{"compound": "RuO4Se", "space_group": "C2/m", "method": "r²SCAN+rVV10", "maximum magnetic moment on an individual atom [μ_B]": 0.59, "magnetization [T]": 0.00, "energy of the lowest non-ferromagnetic order relative to the ferromagnetic state [meV per magnetic atom]": -73}
{"compound": "Mn7La2O10", "space_group": "P-1", "method": "r²SCAN+U", "maximum magnetic moment on an individual atom [μ_B]": 4.29, "magnetization [T]": 0.00, "energy of the lowest non-ferromagnetic order relative to the ferromagnetic state [meV per magnetic atom]": -52}
{"compound": "ZrGdF7", "space_group": "P2_1", "method": "DFT-r2SCAN", "maximum magnetic moment on an individual atom [μ_B]": 6.85, "magnetization [T]": 0.00, "energy of the lowest non-ferromagnetic order relative to the ferromagnetic state [meV per magnetic atom]": 0.0}
{"compound": "Ga2Mn3Cr3C2", "space_group": "R-3m", "method": "DFT-PBE", "maximum magnetic moment on an individual atom [μ_B]": 1.94, "magnetization [T]": 0.24, "absolute value of the spin polarization at E_F [%]": 1, "energy of the lowest non-ferromagnetic order relative to the ferromagnetic state [meV per magnetic atom]": -12}
{"compound": "NiKSe2", "space_group": "R-3m", "method": "r²SCAN+rVV10", "remark": "the magnetic order is undecided", "maximum magnetic moment on an individual atom [μ_B]": 0.89, "magnetization [T]": 0.00, "absolute value of the spin polarization at E_F [%]": 0.0, "energy of the lowest non-ferromagnetic order relative to the ferromagnetic state [meV per magnetic atom]": -1}
{"compound": "CrOHS", "space_group": "I4_1md", "method": "DFT-PBE", "maximum magnetic moment on an individual atom [μ_B]": 2.52, "magnetization [T]": 0.00, "energy of the lowest non-ferromagnetic order relative to the ferromagnetic state [meV per magnetic atom]": -16}
{"compound": "Sn2Ti2Ce2N", "space_group": "I4/mmm", "method": "DFT-PBE", "maximum magnetic moment on an individual atom [μ_B]": 0.76, "magnetization [T]": 0.21, "absolute value of the spin polarization at E_F [%]": 49, "energy of the lowest non-ferromagnetic order relative to the ferromagnetic state [meV per magnetic atom]": 3}
{"compound": "CoMnGe", "space_group": "P-62m", "experiment": "CoMnGe (hexagonal Ni2In-type, P63/mmc): ordered moment = 2.4 μB (for Mn, NMR); CoMnGe (orthorhombic TiNiSi-type, Pnma): saturation moment per atom = 1.287 μB (literature measurement)", "method": "DFT-r2SCAN", "maximum magnetic moment on an individual atom [μ_B]": 3.55, "magnetization [T]": 1.39, "absolute value of the spin polarization at E_F [%]": 58, "energy of the lowest non-ferromagnetic order relative to the ferromagnetic state [meV per magnetic atom]": 112.1}